vdW-DF-cx gives clinopyroxene CrLiGe2O6 (space group No. 14) a lattice parameter along the a axis of 9.597 angstrom, a lattice constant b of 8.689 angstrom, a c-axis length of 5.321 angstrom and a β of 103.08 deg. Experimentally, it has a = 9.792, b = 8.715, c = 5.335 Å (monoclinic pyroxene, low-temperature, 2 K, neutron powder diffraction, on the paper's own axes). LDA predicts that B2 nickel titanium (space group No. 221) has a lattice parameter along the a axis of 2.938 angstrom. Measurements on it find a = 3.015 Å (B2, 298 K). r²SCAN predicts that rutile SnO2 (space group P42/mnm) has a lattice parameter along the a axis of 4.757 angstrom and a c-axis length of 3.199 angstrom. Experiment gives SnO2 (P42/mnm) a = 4.736, c = 3.185 Å (rutile). PBE+D3 gives magnesia a lattice parameter along the a axis of 4.208 angstrom. In experiments on it, a = 4.2 Å (fcc). rev-vdW-DF2 gives brannerite-type MgV2O6 (space group C2/m) a lattice parameter along the a axis of 9.363 angstrom, a lattice constant b of 3.461 angstrom, a c-axis length of 6.773 angstrom and a β of 112.51 deg. In experiments on MgV2O6 (C2/m), a = 9.28, b = 3.501, c = 6.731 Å (powder, X-ray diffraction, on the paper's own axes). r2SCAN+rVV10 gives barium copper germanide (Ba4Cu3Ge20) (space group No. 223) a lattice parameter along the a axis of 10.637 angstrom. In the lab, it shows a = 10.676 Å (diffraction). BEEF-vdW gives titanium tin carbide MAX phase a lattice parameter along the a axis of 3.177 angstrom and a c-axis length of 13.795 angstrom. Experiment gives Ti2SnC (P63/mmc) a = 3.16, c = 13.67 Å (MAX phase). PBE0 predicts that antifluorite magnesium germanide (space group No. 225) has a lattice parameter along the a axis of 6.377 angstrom. As measured, it has a = 6.38 Å (antifluorite, 298 K).